Formula & Symmetry & System & Theory & Result & expt. \\
\hline
GaAsO4 & I-4 & - & HSEsol & calculated energy band gap 5.38 eV & - \\
coloradoite (HgTe) & - & under uniaxial strain of +1% in the [111] direction & LDA & volume 33.3 A^3/atom & unstrained HgTe (F-43m): volume = 33.85 Å³/atom (diffraction) \\